Simulation summary

Measurements on VSi2 (P6422) find a volume of 12.82 Å³/atom (diffraction). DFT-PBEsol gives C40 VSi2 a volume of 13 A^3/atom. PET-OMat-S+D3(BJ) (machine-learned potential) gives InGa3N4 in Amm2, orthorhombic (under biaxial strain of -1% in the (010) plane) an E(ε) − E(0) of 2.529 meV atom⁻¹ and an average in-plane normal stress (+ tensile, − compressive) of -3.306 GPa. DFT-PBEsol predicts that Ta2W3MoC6 in Cm, monoclinic has a lattice parameter a of 5.883 Å, a cell parameter along the b axis of 5.677 Å, a lattice constant c of 7.768 Å, a ρ_calc of 14.10 g/cm³, an average nearest-neighbour interatomic distance of 2.196 Å and a conventional unit-cell parameter β of 100.9 degrees. DFT-PBEsol predicts that MgZnO2 in P3m1, trigonal has a ΔE relative to R3m of -15.16 meV atom⁻¹. When Pd (Fm-3m) is measured, the shear modulus is 44.1 GPa (polycrystal, 293 K), the Young's modulus is 123 GPa (polycrystal, 293 K), the C11 is 227.1 GPa (single crystal, 300 K) and the C12 is 176 GPa (cubic, single crystal, 298 K, adiabatic). PW91 predicts that Pd in Fm-3m, cubic has a density of states within about 0.2 eV of the Fermi energy of 2.232 states/eV per atom, an average electron speed at the Fermi level of 2.706 10⁵ m/s, a polycrystalline shear modulus in the Voigt-Reuss-Hill approximation of 40.96 GPa, an E_VRH of 113.9 GPa, a C11 of 201.3 GPa and a C12 of 158.2 GPa. DFT-PBEsol predicts that LiCaP in P-62m, hexagonal has a volume of 19 A^3/atom. Stillinger-Weber (force field) gives Zn2STe in P3m1, trigonal (shear strain of +1.12% between the [1-100] and [11-20] directions) an E(ε) − E(0) of 0.404 meV atom⁻¹ and a shearing stress of 0.471 GPa. DFT (r2SCAN) predicts that TaNbAl6 in C2/m (+3.6% biaxial strain in the (001) plane) has a theoretical electronic band gap of 0.0 eV. DFT-PBEsol predicts that GaAl6P7 in Cm (remark: doubtful) has an electron effective mass of 0.32 m0. PBE+D3(BJ) predicts that NbWS2Te2 in P3m1, trigonal (under uniaxial strain of -3% in the [11-20] direction) has a density of states within about 0.2 eV of the Fermi energy of 0.673 states/eV per atom, an E(ε) − E(0) of 8.773 meV atom⁻¹ and a σ_uniaxial (tensile > 0) of -3.871 GPa. PBE+D3(BJ) gives HfCl4 in P2/c, monoclinic (under uniaxial strain of -3% in the [001] direction) (remark: doubtful) a hole effective mass (harmonic mean over directions) of 2.411 m0. DFT (r2SCAN) predicts that NaSn3 in Pm-3m, cubic (under uniaxial strain of -2.4% in the [001] direction) (remark: doubtful) has an average electron speed at the Fermi level of 7.398 10⁵ m/s and an E(ε) − E(0) of 1.957 meV atom⁻¹. optB86b-vdW predicts that rhombohedral CsGeI3 (under biaxial strain of -0.5% in the (11-20) plane) has a hole effective mass (harmonic mean over directions) of 0.145 m0. PBE+U predicts that Mn2BO3F in Pnma, orthorhombic has a lattice parameter a of 9.832 Å, a cell parameter along the b axis of 3.336 Å and a lattice constant c of 9.773 Å. hybrid DFT (HSE06) gives CdHgSe2 in P3m1, trigonal (under biaxial strain of +0.5% in the (0001) plane) a theoretical minimum direct band gap of 0.577 eV. DFT-PBE predicts that Ruddlesden-Popper Sr2ZrO4 has a volume of 16 A^3/atom. GLLB-SC gives TiGeO4 in Pmmm (+2% uniaxial strain along [100]) a hole effective mass (harmonic mean over directions) of 2.151 m0. In experiments on W (Im-3m), the volume is 15.85 Å³/atom (298 K, diffraction). DFT-PBE gives alpha-W a volume of 16 A^3/atom. TPSS gives GeSi2 in C2/m, monoclinic (under uniaxial strain of +1.2% in the [100] direction) a volume of 21 A^3/atom. TPSS predicts that an ultrathin sheet of MoSeTe (remark: doubtful) has an EA of 4.2 eV. DFT (r2SCAN) predicts that WMoC in Pnc2, orthorhombic (under uniaxial strain of +1% in the [100] direction) has a density of states within about 0.4 eV of the Fermi energy of 0.501 states/eV per atom, an E(ε) − E(0) of 1.393 meV atom⁻¹ and a σ_uniaxial (tensile > 0) of 3.908 GPa. DFT-PBE gives Fe2CoPd in Pmmm a density of states within about 0.2 eV of the Fermi energy of 0.986 states/eV per atom, an average electron speed at the Fermi level of 2.905 10⁵ m/s, a DOS spin polarization near EF of -69.54 % and a maximum spin magnetic moment on a single atom of 2.728 Bohr magnetons. PBE+D3(BJ) predicts that Nb2Mo2S3Se5 in P3m1, trigonal has a volume of 19 A^3/atom. DFT (r2SCAN) predicts that GaAl2Sb3 in Imm2, orthorhombic has a hole effective mass (harmonic mean over directions) of 0.157 m0. DFT (r2SCAN) predicts that RuIrO4 in P21/c, monoclinic has a lattice parameter a of 4.873 Å, a cell parameter along the b axis of 4.873 Å, a lattice constant c of 4.871 Å, a ρ_calc of 10.26 g/cm³, an average nearest-neighbour interatomic distance of 1.983 Å and a conventional unit-cell parameter β of 90.04 degrees. DFT-PBE gives SnSi3CGe3 in Amm2, orthorhombic (under uniaxial strain of +2% in the [010] direction, other dimensions fixed) a density of states within about 0.2 eV of the Fermi energy of 0.260 states/eV per atom, an E(ε) − E(0) of 3.064 meV atom⁻¹ and a σ_uniaxial (tensile > 0) of 2.436 GPa. PBEsol+U predicts that MoO2Se in P4/mmm, tetragonal has a density of states within about 0.2 eV of the Fermi energy of 0.137 states/eV per atom. DFT-PBEsol predicts that TiVMnCu in P4mm, tetragonal has a density of states within about 0.2 eV of the Fermi energy of 1.063 states/eV per atom and an average electron speed at the Fermi level of 2.216 10⁵ m/s. DFT-PBEsol gives Ti2ZrCN2 in P3m1, trigonal (under uniaxial strain of +2% in the [1-100] direction) a density of states within about 0.2 eV of the Fermi energy of 0.373 states/eV per atom, an E(ε) − E(0) of 5.422 meV atom⁻¹ and a σ_uniaxial (tensile > 0) of 8.314 GPa. In the lab, CdSe (P63mc) shows a Poisson's ratio of 0.37, a longitudinal speed of sound of 3.57 km/s (single crystal, low temperature, resonant Brillouin scattering), a transverse speed of sound of 1.54 km/s (single crystal, 300 K, piezoelectrically active shear mode) and a Debye temperature of 181.7 K (at 0 K). PW91 predicts that zinc-blende CdSe in F-43m, cubic has an isotropic Poisson ratio (VRH) of 0.361, a longitudinal sound velocity vl (polycrystalline) of 3.554 km s⁻¹, an isotropic aggregate VS of 1.656 km s⁻¹ and a Debye temperature (elastic) of 179.1 K. Measurements on TlBiS2 (R-3m) find a volume of 26.59 Å³/atom (295 K, diffraction). DFT-PBEsol gives TlBiS2 in P63/mmc, hexagonal a volume of 26 A^3/atom. PET-OMat-S (machine-learned potential) predicts that FeAsO4 in Cmcm, orthorhombic has a polycrystalline shear modulus in the Voigt-Reuss-Hill approximation of 52.11 GPa, an E_VRH of 129.7 GPa, an isotropic Poisson ratio (VRH) of 0.245, a longitudinal sound velocity vl (polycrystalline) of 5.902 km s⁻¹, an isotropic aggregate VS of 3.432 km s⁻¹ and a Debye temperature (elastic) of 492.7 K.